| crystal | symmetry | system | theory | result | lab value |
|---|---|---|---|---|---|
| In2PAs | P-4m2 | under +2.4% shear between [110] and [001] | GFN1-xTB (tight binding) | elastic strain energy 1.129 meV per atom; stress in shear 0.567 GPa | - |
| AlGaIn2N4 | Pm | - | GFN1-xTB (tight binding) | mean atomic volume 14.7 A^3/atom | - |
| NbTaLi2O6 | R-3 | - | HSE06@PBE | computed VBM–CBM gap 4.82 eV | - |
| CdKSb | P4/nmm | biaxial ε_∥ = -1%, (001) plane | PET-MAD-S 1.6 (machine-learned potential) | elastic strain energy 0.897 meV per atom; average of the two in-plane principal stresses (tension taken as positive) -0.460 GPa | - |
| tetragonal PtS | - | biaxial ε_∥ = -2%, (001) plane | PBEsol | elastic strain energy 7.421 meV per atom; average of the two in-plane principal stresses (tension taken as positive) -3.209 GPa | - |
| laurite (RuS2) | - | at 6 GPa | PBEsol | computed VBM–CBM gap 0.47 eV | RuS2 (laurite, Pa-3) at ambient pressure: band gap = 1.4 eV (approximate value) |
| Al3SbP2As2 | Fmm2 | - | PBEsol+SOC | DOS near E_F (about ±0.2 eV) 0.205 states/eV per atom | - |
| Al5Sb3Bi2 | R3m | - | PET-OMat-S (machine-learned potential) | bulk modulus B_0 44 GPa | - |
| HfGeO4 | Cmmm | biaxial ε_∥ = +2%, (001) plane | SevenNet-0 (machine-learned potential) | mean atomic volume 11.5 A^3/atom | unstrained HfGeO4 (I41/a): volume = 10.34 Å³/atom (diffraction) |
| Ge2V2Te5 | P-3m1 | - | PBEsol | spin polarisation in the vicinity of the Fermi level 95.67 %; largest atomic spin magnetic moment 1.963 Bohr magnetons | - |
| Mn2ScYO6 | P-3m1 | - | PBE | total magnetic moment per atom 0.78 μB/atom | - |
| CSiO4 | F-43m | - | PBE | computed VBM–CBM gap 5.77 eV | - |
| HfTi3S4O4 | Cmmm | - | LDA | E_form -2.52 eV/atom | - |
| Ag6AuPd | P4/mmm | biaxial ε_∥ = -1.6%, (001) plane | vdW-DF-cx | mean atomic volume 16.6 A^3/atom | - |
| MoHfCN | R3m | lattice parameters set to TiMoCN values | PBE | DOS near E_F (about ±0.2 eV) 0.334 states/eV per atom; Fermi-surface average of v_F 5.965 10⁵ m/s | - |
| Sr-åkermanite (MgSr2Si2O7) | - | lattice parameters set to Sr2MgGe2O7 values | HSE03 | computed lowest direct band-gap energy E_dir 5.947 eV | - |
| K2TaNbO6 | Pm | - | PBEsol | E_form -2.67 eV/atom | - |
| InGa2As3 | Imm2 | - | PBE | longest In bond length in the first coordination shell 2.673 Å | - |
| NiPdPt2Si4 | Pm | biaxial ε_∥ = -0.75%, (001) plane | PBEsol | DOS near E_F (about ±0.2 eV) 0.269 states/eV per atom; elastic strain energy 1.495 meV per atom; average of the two in-plane principal stresses (tension taken as positive) -2.150 GPa | - |
| TaZrSi2 | Pmmm | - | PBEsol | E_form -0.43 eV/atom | - |
| ZnRhY2 | P4/mmm | biaxial ε_∥ = -1.5%, (001) plane | PBE | DOS near E_F (about ±0.2 eV) 0.705 states/eV per atom; elastic strain energy 3.159 meV per atom; average of the two in-plane principal stresses (tension taken as positive) -1.584 GPa | - |
| GeSi6C | Pm | +2.4% uniaxial strain along [010], other dimensions held | PBEsol | avg. NN distance r_NN 2.159 Å; smallest first-neighbour distance of carbon 1.937 Å; longest C bond length in the first coordination shell 2.108 Å | - |
| CeCu2SiGe | I4mm | -1.6% biaxial strain in the (100) plane | PBEsol | unit-cell parameter c 9.681 Å; ρ 7.668 g/cm3; avg. NN distance r_NN 2.494 Å; smallest first-neighbour distance of copper 2.325 Å; longest Cu bond length in the first coordination shell 2.423 Å; strain along the (100) plane normal 1.057 % | - |
| Co4InLiSe8 | F-43m | - | PET-OMat-S (machine-learned potential) | modulus of rigidity (Hill average) 16.10 GPa; Young's modulus (Voigt–Reuss–Hill average) 44.69 GPa; elastic stiffness coefficient c11 78.96 GPa; elastic stiffness coefficient c12 60.48 GPa; elastic stiffness coefficient c44 23.35 GPa; Poisson's ratio (Voigt–Reuss–Hill average) 0.388 | - |